DFT results

Al2Te3 (aluminium telluride) (R3), neutral Te monovacancy (site 3 of 4), 30-atom cell, Al-rich
functional: SevenNet-0+D3(BJ) (machine-learned potential)
formation energy E_f: 1.73 eV

ZrO2 (zirconium dioxide), (010)-oriented slab, about 8 Å thick, with Hf for the outermost Zr
functional: DFT (PBE)
calculated E_gap: 1.97 eV

Ga2Al3P2As3 (Cm), (010) slab, 5.9 Å film
functional: DFT (PBEsol)
valence band maximum below the vacuum level: 5.38 eV

WGeSi (I4mm), Zn substituting for Ge, 1 in 9
functional: DFT (PBE)
D(E) averaged from about 0.4 eV below to about 0.4 eV above EF: 0.254 states/eV per atom

orthorhombic MgSiN2 (Pna21)
functional: DFT-LDA
remark: doubtful: it includes the strain energy of another functional's geometry
E_form: -1.47 eV atom⁻¹

AlTaO4 (aluminium tantalate) (Cmmm), Zn on the Al site, 1 in 4
functional: DFT (PBE)
remark: doubtful: it includes the strain energy of another functional's geometry
substitution energy E_sub: 5.42 eV

CsCl-type RuTi
functional: DFT (PBEsol)
E_form: -0.74 eV atom⁻¹
experimental value: formation enthalpy = -154 kJ/mol (calorimetry)

P (phosphorus), nanosheet, under +0.8% of biaxial strain in its plane
functional: r2SCAN meta-GGA
CBM depth below vacuum: 4.08 eV

γ-GaSe (R3m)
functional: rev-vdW-DF2
cell parameter a: 3.792 Å
lattice constant c: 23.99 Å
mass density: 4.959 g/cm^3
average nearest-neighbor distance ⟨dNN⟩: 2.469 Å
average layer-to-layer distance: 7.997 Å
experimental value: a = 3.75, c = 23.91 Å (rhombohedral, 12 atoms per hexagonal cell, Se-rich, 52 to 53.5 at.% Se); GaSe (hexagonal): density = 5.03 g/cm³ (300 K)

In2Ga2SSe3 (R3m)
functional: PBE+D3(BJ)
cell parameter a: 3.852 Å
lattice constant c: 48.47 Å

Ni3TeP3Cl3 (R3), sheet, 1 layer
functional: PBE+D3(BJ)
remark: doubtful
work function φ: 4.26 eV

FeCo2Ni3Pd2 (Pm)
functional: DFT (PBEsol)
total magnetic moment per atom: 1.10 μB per atom

Ti2CoNiSi8 (Cmmm), neutral Si self-interstitial, 24-atom cell
functional: DFT (PBE)
maximum change in position of a host atom: 0.077 Å

HfTaC2 (P4/mmm), neutral C monovacancy (next to 4 Hf and 2 Ta), 32-atom cell
functional: r2SCAN meta-GGA
D(E) averaged from about 0.4 eV below to about 0.4 eV above EF: 0.254 states/eV per atom

BiSbTe3 (R3m), nanosheet, 3 layers
functional: DFT-LDA
remark: doubtful
valence band maximum below the vacuum level: 5.10 eV

SiGe2N4 (P21/m), (010) slab, 6.0 Å film
functional: DFT (PBEsol)
valence band maximum below the vacuum level: 6.25 eV

alpha-cesium antimony chloride (P321), As on the Sb site, 1 in 4
functional: DFT (PBEsol)
cell parameter a: 7.473 Å
lattice constant c: 9.136 Å
average nearest-neighbor distance at the 6-coordinate dopant site: 2.505 Å
per-atom volume change ΔV/V0: -2.280 %

TiSi (Cmmm), Hf substituting for Ti, 1 in 16
functional: DFT-LDA
remark: doubtful: it includes the strain energy of another functional's geometry
substitution energy E_sub: 0.29 eV

InGa2As3 (Imm2), (100) surface, 4.1 Å film
functional: DFT-LDA
CBM depth below vacuum: 3.88 eV

BaFe2PAs (I4mm), (100) slab, 7.7 Å film
functional: revPBE
remark: doubtful
D(E) averaged from about 0.2 eV below to about 0.2 eV above EF: 1.400 states/eV per atom

MgZrN2 (R-3m), (11-20) slab, 4.8 Å film
functional: r2SCAN+rVV10
CBM depth below vacuum: 3.39 eV

alpha′-Ag3In (Pm-3m), (111) slab, 9.8 Å film
functional: r2SCAN+SOC
D(E) averaged from about 0.2 eV below to about 0.2 eV above EF: 0.414 states/eV per atom

AuIn4 (Ccce)
functional: r2SCAN meta-GGA
cell parameter a: 6.429 Å
b-axis length: 12.07 Å
lattice constant c: 6.424 Å
mass density: 8.745 g/cm^3
average nearest-neighbor distance ⟨dNN⟩: 2.860 Å
minimum interatomic distance: 2.860 Å

HfZrCu2Si4 (P4mm), neutral interstitial N atom, 32-atom cell
functional: WC
D(E) averaged from about 0.4 eV below to about 0.4 eV above EF: 0.298 states/eV per atom